crystal & space group & theory & calculated band gap E_g [eV] & experimental value \\
\hline
AsGe2Hf2Te & P4mm & DFT (r2SCAN) & 0.00 & - \\
Sn4Os3O14 & Pnnm & DFT (r2SCAN) & 0.24 & - \\
B2Ni3O6 kotoite & - & hybrid DFT (HSE06) & 4.89 & - \\
SSeW & P-6m2 & HSE06+D3 & 1.24 & SSeW (P3m1): optical gap = 1.89 eV (film, 1 layer, 4 K, reflectance contrast and photoluminescence) \\
N9PRaSi5 & Cm & hybrid DFT (HSE06) & 5.32 & - \\
WTeO6 & R-3 & hybrid DFT (HSE06) & 3.48 & - \\
HfV3WOs & R3m & DFT (r2SCAN) & 0.00 & - \\
CsWS3 & Immm & G0W0 with spin-orbit coupling & 3.06 & - \\
Ag2BGaSe4 & I-4 & hybrid DFT (HSE06) & 1.92 & - \\
Ga9O2S13Tl3 & P-6 & DD-r2SCANH with spin-orbit coupling & 3.32 & - \\
Ga5Mn3Ni8 & Pm-3m & DFT (r2SCAN) & 0.00 & - \\
AuN4PdRe2 & P-6m2 & DFT (r2SCAN) & 0.00 & - \\
HfO6Sn4 & P-42_1c & hybrid DFT (HSE06) & 3.14 & - \\
LaMg2TaO6 & P42/n & DFT (r2SCAN) & 4.44 & - \\
Co4Si4Zr3 & I4/mmm & DFT (r2SCAN) & 0.00 & - \\
CaMg3O4 & R-3m & hybrid DFT (HSE06) & 6.08 & - \\